Computed values

In experiments on CaIrO3 (Cmcm) at ambient pressure, the volume is 11.34 Å³/atom (diffraction). Calculations on CaIrO3 in P6322 (at 2 GPa) with r²SCAN+SOC yield a volume of 13.3 Å³/atom. With PBEsol, we obtain for Ti2Ir2In in P4/mbm, no. 127 a formation energy of -0.66 eV/atom. When unstrained Nb2O5 (orthorhombic, Pbam) is measured, the band gap is 3.5 eV. Calculations on M-Nb2O5 in I4/mmm (-2% uniaxial strain along [110]) with PBEsol yield a theoretical smallest direct gap of 1.735 eV. With rVV10, we obtain for OsO2F4 in P61, no. 169 (remark: without LO-TO splitting) a highest zone-center phonon frequency of 959 cm-1.